{"formula": "anti-CdCl2-type Y2C", "measured": "volume = 22.71 Å³/atom (diffraction)", "xc": "GGA-PBEsol", "volume per atom [Å3/atom]": 22.3}
{"formula": "orthorhombic I", "sg": "Cmce", "measured": "volume = 42.63 Å³/atom (diffraction)", "xc": "HSE", "volume per atom [Å3/atom]": 49.1}
{"formula": "CrB-type ZrPt", "measured": "ZrPt (Pm-3m): volume = 18.13 Å³/atom (diffraction)", "xc": "revPBE", "volume per atom [Å3/atom]": 19.6}
{"formula": "tetragonal TlInTe2", "measured": "volume = 32.38 Å³/atom (diffraction)", "xc": "HSE06+D3", "volume per atom [Å3/atom]": 30.7}
{"formula": "Ca12Al14O33", "sg": "I-4, no. 82", "xc": "vdW-DF3-opt2", "volume per atom [Å3/atom]": 14.6}
{"formula": "LuNi", "sg": "Pnma", "xc": "PBE0", "volume per atom [Å3/atom]": 18.8}
{"formula": "zinc-blende GaAs", "sg": "F-43m", "measured": "volume = 22.59 Å³/atom (diffraction)", "xc": "optB86b-vdW", "volume per atom [Å3/atom]": 23.2}
{"formula": "skutterudite CeRu4Sb12", "xc": "r²SCANh", "volume per atom [Å3/atom]": 23.6}
{"formula": "phenakite-type Li2BeF4", "measured": "volume = 10.82 Å³/atom (diffraction)", "xc": "rev-vdW-DF2", "volume per atom [Å3/atom]": 11.0}
{"formula": "CsOH", "sg": "Cmc2_1, no. 36", "xc": "r²SCAN", "volume per atom [Å3/atom]": 18.6}
{"formula": "orthorhombic Cu2ZnSiS4", "measured": "volume = 18.26 Å³/atom (296 K, diffraction)", "xc": "PBE0", "volume per atom [Å3/atom]": 18.3}
{"formula": "LaRhO3", "sg": "Pnma, no. 62", "measured": "volume = 12.43 Å³/atom (294 K, diffraction)", "xc": "revTPSS", "volume per atom [Å3/atom]": 12.5}
{"formula": "D022 VAl3", "xc": "revPBE+D3", "volume per atom [Å3/atom]": 13.9}
{"formula": "Gd4GaSbS9", "sg": "Aea2, no. 41", "measured": "volume = 22.16 Å³/atom (293 K, diffraction)", "xc": "LDA", "volume per atom [Å3/atom]": 20.8}
{"formula": "vacancy-ordered double perovskite Cs2TeI6", "xc": "HSE06+D3", "volume per atom [Å3/atom]": 42.1}
{"formula": "B2 CsBr", "xc": "r²SCAN0", "volume per atom [Å3/atom]": 40.0}